monoclinic TiMo$_{2}$HfO$_{8}$ in P2/m, monoclinic, under uniaxial strain of +1.5% in the [001] direction by HSE06 → largest on-site spin moment 1.075 μB
tetragonal TaFeLaKO$_{6}$ in P4mm, tetragonal, fixed KLaAlTaO$_{6}$ cell by HSE06 → largest on-site spin moment 3.986 μB
monoclinic MnCdSeTe in Cm, monoclinic, (001)-plane biaxial strain: -1% by GGA-PBEsol → largest on-site spin moment 4.304 μB, strain energy per atom 1.276 meV per atom, avg. in-plane stress (+ = tension) -0.678 GPa
monoclinic FeAu$_{2}$ScO$_{4}$ in C2/m, monoclinic, (001)-plane biaxial strain: -0.5% by GGA-PBE → largest on-site spin moment 3.809 μB, strain energy per atom 0.565 meV per atom, avg. in-plane stress (+ = tension) -1.035 GPa
rhombohedral Mn$_{6}$NbO$_{12}$ in R-3, rhombohedral by r²SCAN → largest on-site spin moment 3.770 μB
AgFeF4 in Cmmm, -0.5% uniaxial strain along [100] by GGA-PBEsol → largest on-site spin moment 3.962 μB, strain energy per atom 0.205 meV per atom, σ$_{uniaxial}$ (tensile > 0) -0.545 GPa
vanadium ditelluride (VTe$_{2}$), 2D form, fixed CrTe$_{2}$ cell by GGA-PBEsol → largest on-site spin moment 0.891 μB
monoclinic Sn$_{8}$Ni$_{2}$Ba$_{3}$Li$_{2}$ in C2/m, monoclinic by GGA-PBE → largest on-site spin moment 0.000 μB
monoclinic MoMnS$_{3}$ in P2$_{1}$/m, monoclinic, fixed TiMoS$_{3}$ cell by HSE06 → largest on-site spin moment 3.923 μB
VCoS$_{2}$Br$_{2}$, 2D form, biaxially strained in plane by +1.5% by HSEsol → largest on-site spin moment 1.916 μB
tetragonal InNi$_{2}$MnHf in P4$_{2}$/mnm, tetragonal by GGA-PBE → largest on-site spin moment 3.500 μB
KEuHfWO6 in F-43m, at 3 GPa by GGA-PBEsol → largest on-site spin moment 6.726 μB
CrSBr in Pmmn, spins ferromagnetic by r²SCAN → largest on-site spin moment 2.883 μB [measured: CrSBr (orthorhombic FeOCl-type, Pmmn): ordered moment 3.09 μB (for Cr, 1.8 K, neutron powder diffraction)]
tetragonal CrMnLiF$_{6}$ in P4$_{2}$nm, tetragonal by PBE+U → largest on-site spin moment 4.680 μB
monoclinic manganese(II) bromide (MnBr$_{2}$) in C2/m, monoclinic by r²SCAN+rVV10 → largest on-site spin moment 4.499 μB [measured: MnBr2 (CdI2 type, P-3m1): ordered moment 5 μB (for Mn)]
MgMnV4O8 in Imm2 by PBE+U → largest on-site spin moment 4.550 μB
cubic GaFe$_{3}$B in Pm-3m, cubic, fixed Fe$_{3}$GaN cell by GGA-PBEsol → largest on-site spin moment 1.415 μB
NiAgCu2 in P-3m1 by SCAN (remark: doubtful) → largest on-site spin moment 0.400 μB
tetragonal MnHfSr$_{2}$O$_{6}$ in P4/mmm, tetragonal, (001)-plane biaxial strain: +2.4% by PW91 (remark: not the ground state) → largest on-site spin moment 2.703 μB
tetragonal VRhSr$_{4}$O$_{8}$ in P4/mmm, tetragonal by PBE+U → largest on-site spin moment 0.900 μB
monoclinic MnCs$_{2}$P$_{2}$O$_{7}$ in Cc, monoclinic by r²SCAN → largest on-site spin moment 4.550 μB
manganese titanate-I, sheared by +2.25% between the [1-100] and [11-20] axes by GGA-PBE → largest on-site spin moment 4.306 μB, strain energy per atom 1.234 meV per atom, shear stress component 1.609 GPa [measured: unstrained MnTiO3 (I, R-3): ordered moment 4.55 μB (for Mn, neutron diffraction)]
CoBr2, sheet, +3% biaxial strain in its plane by GGA-PBE → largest on-site spin moment 2.408 μB
orthorhombic La₄AgVO₈ in Cmmm by r²SCAN → largest on-site spin moment 1.740 μB